First-principles data

Calculations on ZnGdCsTe3 (space group Cmcm) with r2SCAN+D3 (remark: in its own antiferromagnetic order) yield a net moment of 0.0 μB/atom.
With DD-r2SCANH with spin-orbit coupling, we obtain for K2NiF4-type ZrBa2S4 (r2SCAN+rVV10 optimized structure) a calculated band gap of 1.7 eV.
When In2Li2SiS6 (Cc) is measured, the band gap is 3.61 eV (powder). Calculations on In2Li2SiS6 (space group Cc) with r2SCAN0 yield a calculated least direct gap of 4.30 eV.
Calculations on vacancy-ordered double perovskite SnRb2Br6 with r2SCANh yield a volume of 34 Å³/atom.
Measurements on PtMn (P4/mmm) find an ordered moment of 4.3 μB (powder, for Mn, 295 K, neutron diffraction). With GGA-PBE, we obtain for CuAu-I-type PtMn a spin moment of Mn of 3.68 μB.
With BLYP, we obtain for Ba4Ru3O10 (space group Cmce) (remark: in its own antiferromagnetic order) a net moment of 0.0 μB/atom.
When K2CeP2O8 (P21/c) is measured, the band gap is 2.46 eV (optical absorption). With GGA-PBEsol, we obtain for K2CeP2O8 (space group I41/amd) a calculated least direct gap of 1.63 eV.
As measured, ZrCl4 (P2/c) has a = 6.361, b = 7.407, c = 6.256 Å (X-ray diffraction, on the paper's own axes). Calculations on ZrCl4 (space group P2/c) with vdW-DF2 yield a lattice constant a of 6.436 Å, a lattice constant b of 7.559 Å, a lattice constant c of 6.386 Å and a cell angle β of 109.22 degrees.
In experiments on OsSb2 (Pnnm), the band gap is 0.2 eV. Calculations on OsSb2 (space group Pnnm) (on the r2SCAN structure) with PBEsol-1/2 yield a calculated band gap of 0.5 eV.
With MS2, we obtain for RhCeAs (space group Pnma) a net moment of 0.0 μB/atom.
In the lab, Ta4Na2O11 (R-3c) shows a volume of 11.92 Å³/atom (293 K, diffraction). Calculations on natrotantite (Ta4Na2O11) with revPBE yield a volume of 13 Å³/atom.
In experiments on SnSr2S3F2 (Pnma), the volume is 20.79 Å³/atom (diffraction). Calculations on SnSr2S3F2 (space group Pnma) with r²SCAN yield a volume of 21 Å³/atom.
Calculations on EuCd2P2 (space group P-3m1) with AM05 yield an energy of formation of -0.6 eV/atom.
Calculations on CsCl-type CsAu (space group Pm-3m) with AM05 yield an energy of formation of -0.2 eV/atom.
Calculations on monoclinic CuF2 (space group P21/c) with HSEsol yield a calculated least direct gap of 4.73 eV.
When InSmBa2Te5 (Cmc21) is measured, a = 4.535, b = 20.151, c = 14.086 Å (153 K, diffraction, on the paper's own axes). Calculations on InSmBa2Te5 (space group Cmc21) with BLYP yield a lattice constant a of 4.691 Å, a lattice constant b of 21.320 Å and a lattice constant c of 14.743 Å.